{"formula": "beta-Cu2HgI4", "sg": "I-42m", "case": "-1.2% biaxial strain in the (100) plane", "measured": "unstrained Cu2HgI4 (I-42m): volume 32.45 Å³/atom (diffraction)", "xc": "PBEsol", "V/N [Å³ per atom]": 31}
{"formula": "ScZnInO4", "sg": "#160", "xc": "PBEsol", "cell length a [Å]": 3.395, "length of lattice vector c [Å]": 26.38, "density [g/cm3]": 5.471, "average nearest-neighbor distance [Å]": 2.025, "shortest In nearest-neighbour distance [Å]": 2.204, "maximum first-shell bond length around indium [Å]": 2.231}